PET-OMat-S (machine-learned potential) gives NbSi5C3Ge3 (P3m1) a cell volume per atom of 15.0 Å^3/atom. rigid-ion Morse (force field) predicts that Ge$_{3}$SiO$_{8}$ (P2) (+1.5% [100] uniaxial strain) has a cell volume per atom of 9.2 Å^3/atom. PET-MAD-S 1.6 (machine-learned potential) predicts that hexagonal WSi2 (P6222) (-1% biaxial strain in the (11-20) plane) has a cell volume per atom of 13.1 Å^3/atom. In the lab, unstrained WSi2 (I4/mmm) shows a volume of 13.48 Å³/atom (diffraction). revPBE gives isoferroplatinum (FePt$_{3}$) (remark: not the ground state) a cell volume per atom of 15.1 Å^3/atom. In experiments on it, the volume is 14.42 Å³/atom (diffraction). SevenNet-l3i5 (machine-learned potential) gives Li$_{2}$Cu$_{2}$NCl (Immm) (under biaxial strain of +1.5% in the (010) plane) a cell volume per atom of 16.3 Å^3/atom. SevenNet-0 (machine-learned potential) gives Si$_{2}$GeSn (Cm) (under biaxial strain of +1% in the (001) plane) a cell volume per atom of 24.9 Å^3/atom. LDA predicts that SnGe (P6$_{3}$mc) has a cell volume per atom of 27.7 Å^3/atom. r2SCAN gives Mg3Zn5Te8 (Pm) a cell volume per atom of 30.5 Å^3/atom.